Simulation summary

At the PBE level, TaGe3 (Pm-3n) shows an energy of formation of 0.24 eV/atom.

At the optB86b-vdW level, monoclinic ZrTiGe2 (P2/m) shows an energy of formation of -0.57 eV/atom.

According to PBE+U, monoclinic LiEu2Si3 (C2/m) has an energy of formation of -0.47 eV/atom.

According to PBEsol, a sheet of TiCl3 has an energy of formation of -1.69 eV/atom.

At the WC level, orthorhombic Cu2SiP2Cl2 (Fmm2) (remark: doubtful: it includes the strain energy of another functional's geometry) shows an energy of formation of -0.20 eV/atom.

According to PBEsol, Pd2Ga (P-62m) has an energy of formation of -0.61 eV/atom. Experiment gives Pd2Ga (Pnma) a formation enthalpy of -193.2 kJ/mol (powder, direct synthesis calorimetry).

At the PBEsol level, FeNiO2 (P4/mmm) shows an energy of formation of -0.73 eV/atom.

At the PBE level, trigonal Cd2SnS2Se (P3m1) shows an energy of formation of -0.43 eV/atom.

At the WC level, Cs2LiInI6 (P4/mmm) shows an energy of formation of -1.46 eV/atom.

According to PBE+D3(BJ), Cd3Ga2SnO8 (Cm) (remark: doubtful: it includes the strain energy of another functional's geometry) has an energy of formation of -1.44 eV/atom.

At the MACE-MPA-0 (machine-learned potential) level, hexagonal tantalum(IV) telluride (TaTe2) (P6_3/mmc) (remark: doubtful: it includes the strain energy of another functional's geometry) shows an energy of formation of -0.35 eV/atom.

According to SevenNet-l3i5 (machine-learned potential), orthorhombic NbIr (Pmma) has an energy of formation of -0.52 eV/atom.

According to TPSS, orthorhombic CaAg (Cmcm) (remark: doubtful: it includes the strain energy of another functional's geometry) has an energy of formation of -0.26 eV/atom. When CaAg (Cmcm) is measured, the formation enthalpy is -56 kJ/mol, or -0.29 eV per atom (by solution calorimetry).

At the PBEsol level, tetragonal SnGeSeTe (P4/mmm) shows an energy of formation of -0.17 eV/atom.

At the PBE+U level, orthorhombic RbAgCrF6 (Imma) shows an energy of formation of -2.55 eV/atom.

At the PBE level, trigonal CdMg2O3 (P3m1) shows an energy of formation of -2.02 eV/atom.

At the PBEsol level, HfTa2MoC4 (Pmm2) shows an energy of formation of -0.58 eV/atom.

At the optB88-vdW level, trigonal WReSe2Te2 (P3m1) shows an energy of formation of -0.02 eV/atom.

At the PBEsol level, cubic Ge2Ta2O7 (Fd-3m) (remark: doubtful: it includes the strain energy of another functional's geometry) shows an energy of formation of -2.26 eV/atom.

At the r2SCAN level, trigonal In3Te2S (P-3m1) shows an energy of formation of -0.41 eV/atom.

At the PBE level, orthorhombic Hf3ZrCN3 (Amm2) shows an energy of formation of -1.55 eV/atom.

According to SevenNet-0 (machine-learned potential), BaMnPBi (I4/mmm) has an energy of formation of -0.61 eV/atom.

According to LDA, CuPt-ordered InAlP2 has an energy of formation of -0.38 eV/atom.

According to revPBE, monoclinic LaAlSi2O7 (C2) (remark: doubtful: it includes the strain energy of another functional's geometry) has an energy of formation of -2.82 eV/atom.